{"compound": "antimony pentoxide", "space_group": "Fdd2, no. 43", "method": "DFT (r2SCAN)", "remark": "without LO-TO splitting", "highest zone-center phonon frequency [cm-1]": 901}
{"compound": "PtAlSi", "space_group": "P4/nmm, no. 129", "method": "SevenNet-0 (machine-learned potential)", "formation energy [eV/atom]": -0.75}
{"compound": "AgAuCaGeTe4", "space_group": "I-4, no. 82", "method": "hybrid DFT (HSE06)", "mean electron effective mass [m_e]": 0.13}
{"compound": "Zr4NbV3W4", "space_group": "P2/m", "method": "DFT (r2SCAN)", "density [g/cm³]": 10.40, "mean distance to the nearest neighbour [Å]": 2.791, "lattice constant a [Å]": 5.362, "lattice constant b [Å]": 5.309, "lattice constant c [Å]": 7.548, "β of the conventional cell [°]": 90.21}
{"compound": "FeRhCoSi", "space_group": "F-43m, no. 216", "method": "RPA@PBEsol", "remark": "doubtful: it includes the strain energy of another functional's geometry", "formation energy [eV/atom]": -0.38}
{"compound": "WC-type molybdenum monocarbide", "system": "biaxial ε_∥ = -1%, (0001) plane", "method": "DFT (r2SCAN)", "strain normal to the (0001) plane [%]": 0.394}
{"compound": "Be2Cd3S3Te2", "space_group": "R3m, no. 160", "method": "hybrid DFT (HSE06)", "volume [Å³/atom]": 24.3}
{"compound": "Mn3FeNi2", "space_group": "P4/mmm, no. 123", "system": "biaxial ε_∥ = +1.5%, (110) plane", "method": "DFT (PBEsol)", "volume [Å³/atom]": 11.6}
{"compound": "AuMgCu2", "space_group": "P4/mmm", "method": "LAK", "density of states within about 0.2 eV of the Fermi level [states/eV per atom]": 0.296, "mean Fermi velocity [10⁵ m/s]": 10.57}
{"compound": "lithium indium oxide", "space_group": "I-42d, no. 122", "method": "DFT (r2SCAN)", "hole mass (harmonic mean over directions) [m_e]": 0.930}
{"compound": "Ta2CuAl5", "space_group": "P4/mmm, no. 123", "method": "EAM (force field)", "volume [Å³/atom]": 16.1}
{"compound": "Zr2Cd", "space_group": "I4/mmm, no. 139", "method": "SG4", "density of states within about 0.2 eV of the Fermi level [states/eV per atom]": 0.853, "mean Fermi velocity [10⁵ m/s]": 3.395}
{"compound": "InGa3P2Sb2", "space_group": "P-4m2, no. 115", "system": "biaxial ε_∥ = -1%, (001) plane", "method": "PET-MAD-S 1.6 (machine-learned potential)", "energy relative to the unstrained cell [meV/atom]": 1.459, "mean in-plane stress, positive in tension [GPa]": -0.914}
{"compound": "HfTiCu", "space_group": "P4/mmm, no. 123", "method": "DFT (PBEsol)", "resistivity times mean free path, ρλ (along c) [10⁻¹⁶ Ω m²]": 28.65, "Poisson's ratio (Hill average)": 0.309, "longitudinal speed of sound in a polycrystal [km/s]": 4.638, "transverse speed of sound in a polycrystal [km/s]": 2.438, "elastic Debye temperature [K]": 319.0}
{"compound": "Ni2ZnSb", "space_group": "Fm-3m, no. 225", "method": "DFT (r2SCAN)", "calculated band gap [eV]": 0.00}
{"compound": "ScNi4Pb", "space_group": "Cmmm, no. 65", "method": "r2SCAN+rVV10", "density of states within about 0.2 eV of the Fermi level [states/eV per atom]": 0.881}
{"compound": "Ba4Si3O10", "space_group": "I4/mmm", "method": "DFT (PBEsol)", "remark": "doubtful", "hole mass (harmonic mean over directions) [m_e]": 1.367}
{"compound": "MgLaNS", "space_group": "R3m, no. 160", "method": "WC", "mean electron effective mass [m_e]": 0.65}
{"compound": "W2Ru5Ag", "space_group": "Amm2", "method": "DFT (r2SCAN)", "phonon-limited resistivity at 300 K [μΩ cm]": 32.5}
{"compound": "Mn2CuGe", "space_group": "P4/mmm, no. 123", "method": "HSEsol", "remark": "doubtful: it relaxed to a cell whose proportions differ from the given one's by over 8%", "lowest optical phonon at the zone centre (negative if imaginary) [cm⁻¹]": 80.60}
{"compound": "HfTi4Mn", "space_group": "C2/m", "system": "-2.4% biaxial strain in the (001) plane", "method": "hybrid DFT (HSE06)", "volume [Å³/atom]": 16.1}
{"compound": "ordered GaP0.8As0.2", "space_group": "Imm2, no. 44", "method": "DFT (PBEsol)", "longitudinal speed of sound in a polycrystal [km/s]": 5.819, "transverse speed of sound in a polycrystal [km/s]": 3.402, "elastic Debye temperature [K]": 410.0}
{"compound": "NaRb2TlF6", "space_group": "R-3, no. 148", "system": "(0001) biaxial strain, ε_∥ = -2.25%, ε_⊥ = 0", "method": "DFT (PBEsol)", "remark": "without LO-TO splitting", "highest zone-center phonon frequency [cm-1]": 488}
{"compound": "KAuSe2", "space_group": "P4/mbm, no. 127", "system": "biaxial ε_∥ = -2%, (100) plane", "method": "HISS", "calculated band gap [eV]": 2.12}
{"compound": "La4Au2Zn3Ag3", "space_group": "Fmm2, no. 42", "method": "rev-vdW-DF2", "remark": "doubtful: it includes the strain energy of another functional's geometry", "formation energy [eV/atom]": -0.51}
{"compound": "KH2I", "space_group": "Pmmn, no. 59", "method": "HSE06+D3", "calculated band gap [eV]": 5.34}
{"compound": "K", "space_group": "Im-3m", "system": "+2% biaxial strain in the (001) plane", "measured": "unstrained K (Im-3m): volume = 71.77 Å³/atom (66 K, diffraction)", "method": "MACE-MPA-0 (machine-learned potential)", "volume [Å³/atom]": 75.4}
{"compound": "Fe3Se", "space_group": "Cmcm, no. 63", "method": "optPBE-vdW", "remark": "doubtful: it relaxed to a cell whose proportions differ from the given one's by over 8%", "formation energy [eV/atom]": 0.15}
{"compound": "RbCd2BO3Cl2", "space_group": "R32, no. 155", "method": "DFT (PBEsol)", "elastic Debye temperature [K]": 185.3}
{"compound": "Ga4BP5", "space_group": "I-4m2, no. 119", "method": "DFT (r2SCAN)", "mean electron effective mass [m_e]": 0.36}
{"compound": "MgAg2SnS4", "space_group": "P-42m, no. 111", "method": "DFT (PBEsol)", "elastic Debye temperature [K]": 223.5}
{"compound": "hexagonal niobium diboride", "system": "shear strain of +3.6% between the [11-20] and [0001] directions", "method": "BLYP", "lowest optical phonon at the zone centre (negative if imaginary) [cm⁻¹]": 358.9}